## KMnCl3 (Pm-3m), -3% biaxial strain in the (111) plane, other dimensions held
evGW@r²SCAN results
computed band gap E_g: 7.2 eV

## PdAlSn (P4mm), P = 4 GPa
PBEsol results
computed band gap E_g: 0.0 eV

## SrLaRu2Si2 (P4mm)
HSE06 results
computed band gap E_g: 0.0 eV

## C7H5Br2NO2 (P-1), uniaxially strained by +1% along [010]
r²SCAN+D3(BJ) results
computed band gap E_g: 2.9 eV

## Ni3Se4 (Fd-3m), +1% biaxial strain in the (001) plane
HSE06 results
computed band gap E_g: 0.0 eV
measured: unstrained Ni3Se4 (C2/m): band gap 0 eV (metallic, no gap)

## In2Si2O7 (P21/m), +0.75% uniaxial strain along [100]
MS0 results
computed band gap E_g: 3.0 eV

## SrCaAgMg (Cm)
PBEsol results
computed band gap E_g: 0.0 eV

## SrAg2Pt (Cmcm), on the lattice of SrMg2Pt
PBEsol results
computed band gap E_g: 0.0 eV

## BaAu2F12 (P-4m2)
LDA results
computed band gap E_g: 1.8 eV

## Rb2CaH4 (I4/mmm)
HSE06 results
computed band gap E_g: 4.4 eV

## Pd5Ag (C2/m), (001) biaxial strain, ε = -1%
r²SCAN-L results
computed band gap E_g: 0.0 eV

## Zn2TlAlCl4 (Cm)
PBEsol results
computed band gap E_g: 0.0 eV

## Ba2MgP2 (Cmc21)
HSE06 results
computed band gap E_g: 1.6 eV

## C6H8O4 (P1)
r2SCAN results
computed band gap E_g: 3.5 eV

## Ge2TeS3 (C2), -0.5% uniaxial strain along [010]
HSEsol results
computed band gap E_g: 2.5 eV

## CClSb (I4mm), P = 1.5 GPa
PBEsol+D3(BJ) results
computed band gap E_g: 1.2 eV

## C4N5S3 (P-1), +2% uniaxial strain along [010]
HSE12 results
computed band gap E_g: 0.0 eV

## Mn6SiGeC2 (I-42m), (001) biaxial strain, ε = +1%
HSE06 results
remark: doubtful: it relaxed to a cell whose proportions differ from the given one's by over 8%
computed band gap E_g: 0.0 eV

## dimanganese phosphide (P63/mmc)
TM results
computed band gap E_g: 0.0 eV
measured: Mn2P (P-62m): band gap 0 eV (a metal, no gap)

## CH3GeNO (Pnma), at 2 GPa
DD-r²SCANH results
computed band gap E_g: 8.4 eV

## YFe2O6 (P-31m)
r2SCAN results
computed band gap E_g: 0.0 eV

## copper selenophosphate (Pmn21), -3% (001) biaxial strain, out-of-plane dimension fixed
HSE06 results
computed band gap E_g: 1.2 eV
measured: unstrained Cu3PSe4 (Pmn21): band gap 1.35 eV (optical band gap)

## NbVRu3Si2 (R3m), (0001) biaxial strain, ε = +3%
PBEsol results
computed band gap E_g: 0.0 eV

## GdInSe2 (R-3m)
r2SCAN results
computed band gap E_g: 0.7 eV

## Cu3SbSe4 (I-42m), (110) biaxial strain, ε = -2.25%
LDA results
computed band gap E_g: 0.0 eV
measured: unstrained Cu3SbSe4 (I-42m): band gap 0.31 eV (298 K)

## Sr2Pd4As3 (I-4m2)
HSE06 results
computed band gap E_g: 0.0 eV

## Sb5Se2 (I4/mmm)
rVV10 results
computed band gap E_g: 0.0 eV

## C12H10Cl2HgN2O4 (P-1)
DSH results
computed band gap E_g: 5.4 eV

## FeAl5 (P-62m), antiferromagnetic order between adjacent (0001) planes
PBEsol results
computed band gap E_g: 0.0 eV

## PbTi4O9 (C2)
GW (G0W0@HSE06) results
computed band gap E_g: 5.2 eV

## TaNi2P2 (P-3m1)
PBEsol results
computed band gap E_g: 0.0 eV

## Pd2NiSi4 (C2/m), uniaxially strained by -1.6% along [100]
HSE06 results
computed band gap E_g: 0.0 eV